crystal  space group  system  method  remark  result  experiment
Cu5S4Te  Cm  -  PBEsol  -  formation energy -0.17 eV/atom  -
Sc3Ga2N5  I4/mmm  biaxial ε_∥ = +1.2%, (001) plane  PBE  -  energy relative to the unstrained cell 3.176 meV/atom; mean in-plane stress, positive in tension 3.781 GPa  -
Li3AgC2O6  C2/m  at p = 12 GPa  TPSS  -  calculated smallest direct gap 2.405 eV  -
CdSbScS4  I-4  -  PBEsol  -  density 3.642 g/cm³; mean distance to the nearest neighbour 2.480 Å; lattice constant a 5.601 Å; lattice constant c 11.84 Å; mean distance from the Sc site to its 4 nearest neighbours 2.441 Å  -
Na2LiTlF6  Fm-3m  -  PET-OMAD-S (machine-learned potential)  -  volume 13.9 Å³/atom  -
Pt4SiGe  P-6m2  -  PBEsol  -  formation energy -0.35 eV/atom  -
wurtzite AlAs  P6_3mc  lattice parameters set to GaAs values  r2SCAN  without LO-TO splitting  highest zone-center phonon frequency 367 cm-1  unstrained AlAs (zinc blende, F-43m): highest zone-centre phonon = 363 cm⁻¹ (Raman)
YRu3Si2  P6/mmm  biaxial ε_∥ = -1.5%, (10-10) plane  PBEsol  -  calculated band gap 0.00 eV  -
ilmenite-type LiNbO3  R-3  -  PBE  -  calculated smallest direct gap 3.986 eV  LiNbO3 (R3c): smallest direct gap = 4.12 eV (optical absorption)
Sc2InN3  P-3m1  -  PBEsol  -  elastic constant C33 384.9 GPa; elastic constant C44 102.3 GPa; Poisson's ratio (Hill average) 0.244; longitudinal speed of sound in a polycrystal 7.917 km/s; transverse speed of sound in a polycrystal 4.608 km/s; elastic Debye temperature 672.1 K  -
Fe3Co2Ni  P-3m1  -  PBEsol  -  net magnetic moment 2.01 μB/atom  -
Pb2HfTiO6  P4mm  uniaxial strain ε = -0.5% along [001]  MACE-MPA-0+D3(BJ) (machine-learned potential)  -  energy relative to the unstrained cell 0.106 meV/atom; uniaxial stress, positive in tension -0.524 GPa  -
BaCu2Se2  I4/mmm  -  LDA  -  formation energy -0.90 eV/atom  -
PtNi3SiGe3  Pm  -  PBE  -  elastic Debye temperature 356.2 K  -
V3Mn3Sn2  Pm  at p = 2.5 GPa  PBEsol  -  lattice constant a 5.278 Å; lattice constant b 4.241 Å; lattice constant c 5.372 Å; density 8.368 g/cm³; mean distance to the nearest neighbour 2.412 Å; shortest distance from V to its first shell of neighbours 2.260 Å  -
Ga3InAs3Sb  Cm  -  PET-OMat-S+D3(BJ) (machine-learned potential)  -  volume 25.7 Å³/atom  -
TaMoIr3Co3  Pm  -  PBE  -  formation energy -0.33 eV/atom  -
bromargyrite (AgBr)  -  biaxial ε_∥ = +0.5%, (111) plane  GFN1-xTB (tight binding)  without LO-TO splitting  highest zone-center phonon frequency 65 cm-1  unstrained AgBr (Fm-3m): highest zone-centre phonon = 85 cm⁻¹ (25 K, far-infrared reflection)
SbGaAsN  I2_12_12_1  -  PET-OMat-S (machine-learned potential)  without LO-TO splitting  highest zone-center phonon frequency 595 cm-1  -
PdNiIn3  P3m1  uniaxial strain ε = +0.75% along [0001]  PET-OMAD-S (machine-learned potential)  -  energy relative to the unstrained cell 0.507 meV/atom; uniaxial stress, positive in tension 1.156 GPa  -
Pb2OFCl  Cmme  -  r2SCAN0  -  calculated smallest direct gap 4.745 eV  -
LuScSi2O7  C2  (001)-plane biaxial strain: +3%, cell clamped out of plane  MACE-MPA-0 (machine-learned potential)  -  energy relative to the unstrained cell 22.80 meV/atom; mean in-plane stress, positive in tension 9.354 GPa  -
PbSi5C5Sn  Cm  -  PET-OMat-S (machine-learned potential)  -  volume 13.6 Å³/atom  -
TiHfCN  I-4m2  -  SevenNet-0 (machine-learned potential)  without LO-TO splitting  highest zone-center phonon frequency 651 cm-1  -
BaSrTi2O6  Amm2  (001)-plane biaxial strain: +2.4%, cell clamped out of plane  r2SCAN  -  energy relative to the unstrained cell 16.41 meV/atom; mean in-plane stress, positive in tension 8.233 GPa  -
EuPbTi2O6  I-42m  -  AM05+U  -  largest spin moment on one atom 6.710 μB  -
PrZnSbO  P4/nmm  -  LDA  -  lattice constant a 4.050 Å; lattice constant c 9.289 Å; density 7.500 g/cm³; mean distance to the nearest neighbour 2.493 Å  a = 4.176, c = 9.451 Å (powder, 293 K, X-ray diffraction)
TaNb2N3  P-3m1  at p = 7.5 GPa  MACE-MPA-0 (machine-learned potential)  doubtful: it relaxed to a cell whose proportions differ from the given one's by over 8%  volume 10.8 Å³/atom  -
Nb2CN  P4/mmm  -  LAK  -  density of states within about 0.2 eV of the Fermi level 0.400 states/eV per atom; mean Fermi velocity 8.643 10⁵ m/s  -
In2Ga3N5  R3m  -  AM05  doubtful: the gap is so narrow that the bands may be inverted  mean electron effective mass 0.06 m_e  -
InGa3Te2Se2  P3m1  biaxial ε_∥ = -3%, (0001) plane  PBE+D3(BJ)  -  strain normal to the (0001) plane 2.263 %  -
MgGeO3 ilmenite  -  at p = 2.5 GPa  GLLB-SC  -  hole mass (harmonic mean over directions) 2.299 m_e  -